PBE+D3(BJ) run on Al2TeSe (R3m) finished: volumetric mass density = 3.942 g/cm³, average nearest-neighbor distance = 2.549 Å, a-axis length = 3.902 Å, average Al-site bond length (4 nearest neighbors) = 2.565 Å
DFT (LDA) run on B19 TiPd (Pmma, no. 51), uniaxially strained by +4.5% along [010] finished: computed band-gap energy = 0.0 eV
PW91 run on B1 iron(II) oxide finished: volume per atom = 10 Å3/atom; vs experiment: volume = 10.12 Å³/atom (298 K, diffraction)
MACE-MPA-0 (machine-learned potential) run on InAl3O6 (R3), +1% biaxial strain in the (0001) plane finished: volume per atom = 10 Å3/atom
PET-OMat-S (machine-learned potential) run on PtAgCu2 (Pmm2) finished: volume per atom = 15 Å3/atom
PBE+D3(BJ) run on SnGe2SiO8 (C2/m), -0.5% uniaxial strain along [001] finished: average electron effective mass = 0.25 mₑ
DFT-r2SCAN run on AgTaO3 (silver tantalate) (R-3c, no. 167) finished: Debye temperature from elastic constants = 426.6 K
GFN1-xTB (tight binding) run on RuCo4Si10 (R-3m, no. 166) finished: volume per atom = 14 Å3/atom
DFT (LDA) run on ordered CsTlI1.5Cl1.5 (R3m, no. 160), +0.5% biaxial strain parallel to (0001) finished: directionally averaged hole effective mass (harmonic mean) = 0.662 mₑ
DFT-PBEsol run on CaAl2HfO6 (Imm2), -1.2% uniaxial strain along [100] finished: a-axis length = 5.147 Å, b lattice parameter = 7.415 Å, cell parameter along the c axis = 5.141 Å, volumetric mass density = 6.238 g/cm³, average nearest-neighbor distance = 1.932 Å, distance from hafnium to the closest atom in its first coordination shell = 2.052 Å
GFN1-xTB (tight binding) run on Ni4Si3Ge (Pm), -1.5% biaxial strain in the (010) plane (remark: doubtful: it relaxed to a cell whose proportions differ from the given one's by over 8%) finished: volume per atom = 14 Å3/atom
DFT-PBEsol run on zircon (ZrSiO4), uniaxially strained by +1.5% along [001] finished: a-axis length = 6.587 Å, cell parameter along the c axis = 6.076 Å, volumetric mass density = 4.619 g/cm³, average nearest-neighbor distance = 1.718 Å, distance from zirconium to the closest atom in its first coordination shell = 2.119 Å, d_max from Zr to its first coordination shell = 2.293 Å; vs experiment: unstrained ZrSiO4 (zircon, I41/amd): a = 6.59, c = 5.94 Å; unstrained ZrSiO4 (α, I41/amd): density = 4.7 g/cm³
DFT-HSE06 run on InN (F-43m) finished: computed Eg^dir = 0.444 eV; vs experiment: band gap = 0.61 eV (zincblende, direct)
SevenNet-0 (machine-learned potential) run on ordered CuIn0.5Al0.5O2 (P-3m1, no. 164) (remark: without LO-TO splitting) finished: highest-frequency Γ mode without LO–TO splitting = 741 cm-1
PBE+U run on Gd2PtIn8 (P4/mmm, no. 123) finished: max. atomic spin moment ms = 6.940 Bohr magnetons
DFT-PBE run on Na2AgAl3O6 (C2/c, no. 15) (remark: doubtful: it includes the strain energy of another functional's geometry) finished: total energy with respect to the C2/m configuration with 67% unlike-atom pairs = -7.072 meV per atom
GW (G0W0@PBE) run on InAl2Sb3 (P3m1), +1.5% uniaxial strain along [1-100] finished: computed Eg^dir = 0.855 eV
PBE+D3 run on ordered SnS0.25Se1.25Te0.5 (P3m1, no. 156), +1% biaxial strain parallel to (0001) finished: volume per atom = 28 Å3/atom
DFT-PBE run on Sr2TiSnO6 (P4/mmm, no. 123), lattice fixed to that of Ba2TiSnO6 (remark: without LO-TO splitting) finished: highest-frequency Γ mode without LO–TO splitting = 700 cm-1
PET-MAD-S 1.6 (machine-learned potential) run on Y2GaIn2As (Amm2, no. 38) finished: enthalpy of formation = -0.7 eV per atom
DFT-PBE run on CuNiSeTe (R3m, no. 160) (remark: doubtful: it includes the strain energy of another functional's geometry) finished: enthalpy of formation = 0.1 eV per atom
PBE+U run on Ca2LaMn4O8 (Amm2, no. 38) finished: a-axis length = 3.755 Å, b lattice parameter = 4.148 Å, cell parameter along the c axis = 27.52 Å
HSE06@PBE run on hexagonal cadmium selenide finished: computed band-gap energy = 1.5 eV; vs experiment: band gap = 1.7 eV (bulk)
DFT-PBE run on monoclinic hafnia finished: volume per atom = 12 Å3/atom; vs experiment: volume = 11.53 Å³/atom (diffraction)